DFT results

We ran r2SCAN+rVV10 on 1T-palladium disulfide (spin-unpolarized) and found that its D_calc is 5.38 g/cm^3, its cohesive energy Ec is 3.78 eV/atom and its density of states at the Fermi level is 0.265 per eV per atom. Experimentally, PdS2 (orthorhombic, Pbca) has a density of 4.71 g/cm³.
When Ti7Si3 in #67 is calculated with r2SCAN, the D_calc is 4.47 g/cm^3, the E_compound − E_competing phases is 28 meV per atom, the cohesive energy Ec is 5.29 eV/atom and the density of states at the Fermi level is 0.50 per eV per atom.
We ran r2SCAN on CsMnIrH6 in #156 and found that its cell volume per atom is 20.4 Å^3/atom.
We ran r2SCAN on Mg4BeSi5F30 in #1 and found that its cell volume per atom is 10.8 Å^3/atom.
When V2Mn2Fe2GeSi4 in #72 is calculated with r2SCAN, the net spin moment is 0.00 μB per atom.
We ran r2SCAN on the (20-23) Ti2Cu3Al surface in #194 and found that its surface energy per unit area is 2.08 J/m².
When CuTiO2(TeO3) in #19 is calculated with r2SCAN+rVV10, the cell volume per atom is 11.8 Å^3/atom.
When SrLaCuN2 in #65 is calculated with r2SCAN, the cell volume per atom is 17.8 Å^3/atom.
When Gd2PdAuSe5 in P21/c is calculated with r2SCAN+rVV10, the calculated band gap is 0.00 eV.
When the (201) tau-manganese aluminum surface in #123 is calculated with r2SCAN, the work function is 4.28 eV.
When LiBe2AlO4 in #166 is calculated with r2SCANh, the net spin moment is 0.00 μB per atom.
We ran r2SCAN on InW4O12 in #229 (spin-unpolarized) and found that its D_calc is 7.65 g/cm^3, its cohesive energy Ec is 6.15 eV/atom and its density of states at the Fermi level is 0.218 per eV per atom.
When NiGaCrO4 in #74 is calculated with r2SCAN+U, the net spin moment is 0.00 μB per atom.
When Mn3Co2Ge5 in #191 is calculated with r2SCAN, the D_calc is 7.41 g/cm^3, the E_compound − E_competing phases is 107 meV per atom, the cohesive energy Ec is 3.92 eV/atom and the density of states at the Fermi level is 0.35 per eV per atom.
When Al2Te5 in #12 is calculated with r2SCAN+rVV10, the net spin moment is 0.00 μB per atom.
When S in R-3 is calculated with HSE06+D3, the calculated Eg (direct) is 3.10 eV, the D_calc is 2.38 g/cm^3 and the E_compound − E_competing phases is 31 meV per atom. Experimentally, it has a density of 2.14 g/cm³ (epsilon rhombohedral (S6 rings)).
We ran HSE06 on Cs7KTl4Mn4Br12Cl12 in Cm and found that its calculated band gap is 0.94 eV.
We ran optB86b-vdW on Ga2GeSi2Te3 in #160 and found that its cell volume per atom is 27.5 Å^3/atom.
We ran r2SCAN on ZnAlGeN3 in #4 and found that its cell volume per atom is 11.0 Å^3/atom.
We ran r2SCAN on Mg3Rh2H12 in #160 and found that its D_calc is 3.36 g/cm^3 and its cohesive energy Ec is 2.91 eV/atom.
When Ti2NbCr3Si3 in #38 is calculated with r2SCAN, the maximum local moment m_max is 2.25 Bohr magnetons, the saturation magnetic polarisation Js is 0.47 T, the magnitude of the spin polarization at the Fermi level is 40 % and the energy gain of the FM state over the most stable alternative spin configuration is 49 meV per magnetic atom.
We ran r2SCAN on MnRe2O6 in #162 and found that its cell volume per atom is 9.9 Å^3/atom.
We ran HSE06 on La2Re2O7 in #36 and found that its maximum local moment m_max is 1.31 Bohr magnetons, its saturation magnetic polarisation Js is 0.00 T and its energy gain of the FM state over the most stable alternative spin configuration is -337 meV per magnetic atom.
When FeOs2Al2 in I4/mmm is calculated with r2SCAN, the bulk modulus B is 227 GPa.
We ran HSE06 on FeMo2O4 in #141 and found that its average altermagnetic splitting ⟨ΔE⟩ from HSE06 is 0.058 eV.
When the (001) surface of Fe2AsP in P21/m is calculated with PBEsol, the work function is 4.98 eV.
We ran r2SCAN on Ba3SrTi2Tc2O12 in Pn-3m and found that its stabilisation energy of the lowest-energy order found (collinear or non-collinear) with respect to the candidate's own magnetic order is 11.7 meV per magnetic atom, its noncollinear stabilization energy with the crystal structure held fixed is 5.0 meV per magnetic atom, its spin-spin angle θij of the nearest noncollinear pair is 122 deg, its stabilisation energy of non-collinear magnetic order with respect to the lowest-energy collinear order is 4.9 meV per magnetic atom, its energy lowering from the most stable planar or collinear to a non-coplanar spin structure is 3.1 meV per magnetic atom and its energy gain of the most stable spin configuration, collinear or otherwise, over ferromagnetic alignment is 122 meV per magnetic atom.
We ran r2SCAN+U on alpha-ferric oxide and found that its modulus of rigidity is 93 GPa and its E is 243 GPa. In experiments on it, the shear modulus is 92.8 GPa (hematite, 298 K) and the Young's modulus is 275 GPa (hematite).
We ran r2SCAN+rVV10 on AgMo6Te6 in #12 and found that its cell volume per atom is 25.1 Å^3/atom. Experiment gives it a volume of 24.63 Å³/atom (diffraction).
When BiInNbTe5 in #1 is calculated with r2SCAN+rVV10 (remark: the magnetic order is undecided), the net spin moment is 0.11 μB per atom.
We ran r2SCAN on YNiHfN3 in #62 and found that its D_calc is 8.95 g/cm^3, its E_compound − E_competing phases is 17 meV per atom, its cohesive energy Ec is 6.29 eV/atom and its density of states at the Fermi level is 0.02 per eV per atom.
When Y2Ti2Si3 in #62 (spin-unpolarized) is calculated with r2SCAN, the cell volume per atom is 19.1 Å^3/atom.